Computed values

1. hexagonal Y₃RhAl₃Sn₂ [P-62m, #189]: DFT-PBEsol resistivity ρ at 300 K 31.8 micro-ohm cm
2. rhombohedral Ba₃Lu₄O₉ [R3, #146], +2.4% biaxial strain in the (10-10) plane, other dimensions held: DFT-PBEsol calculated bandgap 3.31 eV; vs lab value: unstrained Ba3Lu4O9 (R3): band gap 5.64 eV (powder, diffuse reflectance)
3. monoclinic CdSbS₂Br [C2/m, #12]: DFT (LDA) average volume per atom 23.1 Å³ per atom; vs lab value: volume 24.56 Å³/atom (293 K, diffraction)
4. Ca2GaSn [P4/mmm]: DFT-PBEsol (remark: without LO-TO splitting) top zone-centre optical mode 215 cm^-1
5. tetragonal V₂Co [I4/mcm, #140]: DFT-r2SCAN average volume per atom 12.4 Å³ per atom
6. orthorhombic SrLaIr₄Ge₄ [Cmmm, #65]: DFT-r2SCAN density of states N(E) averaged over approximately E_F ± 0.2 eV 0.328 states/eV per atom, Voigt–Reuss–Hill shear modulus 79.68 GPa, E_VRH 197.0 GPa, isotropic Poisson ratio (VRH) 0.236, longitudinal sound velocity v_l (polycrystalline) 4.509 km s⁻¹, polycrystalline transverse sound velocity 2.650 km s⁻¹
7. rhombohedral In₄Al₃Sb₆As [R3m, #160]: DFT-PBEsol average volume per atom 31.3 Å³ per atom
8. rhombohedral Y₂SH₄ [R-3m, #166]: DFT-PBEsol (remark: without LO-TO splitting) top zone-centre optical mode 1267 cm^-1
9. rhombohedral In₈P₇As [R3m, #160]: DFT-HSE06 calculated bandgap 1.08 eV
10. monoclinic CsAlSe₃ [Cc, #9], -0.8% biaxial strain in the (001) plane: DFT-HSE06 (remark: doubtful: two programs disagree under PBEsol) average volume per atom 34.6 Å³ per atom
11. Cd4MgSe5 [R-3m]: mBEEF (remark: doubtful: it includes the strain energy of another functional's geometry) E_f -0.65 eV per atom
12. tetragonal CuNiSn [P4/nmm, #129]: MACE-MPA-0 (machine-learned potential) elastic stiffness c44 14.20 GPa, isotropic Poisson ratio (VRH) 0.386, longitudinal sound velocity v_l (polycrystalline) 3.919 km s⁻¹, polycrystalline transverse sound velocity 1.691 km s⁻¹, Debye temperature from elastic constants 227.7 K
13. orthorhombic RuPt₅ [Cmmm, #65]: BLYP+SOC density of states N(E) averaged over approximately E_F ± 0.2 eV 1.473 states/eV per atom
14. orthorhombic HfPSe [Immm, #71]: DFT (LDA) average volume per atom 17.9 Å³ per atom
15. VTa5Pt2 [P-4m2]: WC (remark: doubtful: it includes the strain energy of another functional's geometry) E_f -0.39 eV per atom
16. tetragonal Mn₃Co₄Pb [I4/mmm, #139]: PET-OMat-S (machine-learned potential) E_f 0.12 eV per atom